Calculated properties

crystal; symmetry; system; theory; remark; result; observed
monoclinic MgSiO3; C2/m; -; SevenNet-0 (machine-learned potential); without LO-TO splitting; top zone-centre optical mode 1007 cm-1; MgSiO3 (R-3): highest zone-centre phonon 802 cm⁻¹ (powder, 293 K, Raman spectroscopy)
CuPt-ordered Ga0.5Al0.5As; R3m; Te_As (next to 1 Al and 3 Ga), substituted fraction x = 1/14; r2SCAN; doubtful: it includes the strain energy of another functional's geometry; substitutional energy 1.36 eV; -
Sc2InN3; P-3m1; (10-10) surface, 11.1 Å film; MACE-MPA-0 (machine-learned potential); -; surface energy per unit area 2.28 J/m^2; -
monoclinic GeSi2N4; P21/m; S_N (site 3 of 4), substituted fraction x = 1/16; PBEsol; -; "cell parameter a 7.964 Å; unit cell dimension b 3.036 Å; per-atom volume change ΔV/V0 4.618 %"; -
monoclinic AgAsO3; C2/c; -; PBE; -; enthalpy of formation -0.82 eV atom⁻¹; -
orthorhombic LiCuBr2(100) surface; Pmn21; thickness t = 8.0 Å; LDA; doubtful: it includes the strain energy of another functional's geometry; surface energy per unit area 0.31 J/m^2; -
monoclinic LaY2LuO6; Pm; Vac_O^0 (next to 2 La and 2 Y), 30-site supercell; HSE06+D3(BJ); -; "calculated max. energy gap near EF 3.599 eV; calculated HOMO-LUMO gap 1.442 eV"; -
rhombohedral BiSbI6; R3; -; PBE+D3(BJ); -; "cell parameter a 7.458 Å; c 20.54 Å; crystallographic density Dx 5.500 g/cc; average nearest-neighbor distance 3.042 Å; average spacing between neighboring layers 6.846 Å"; -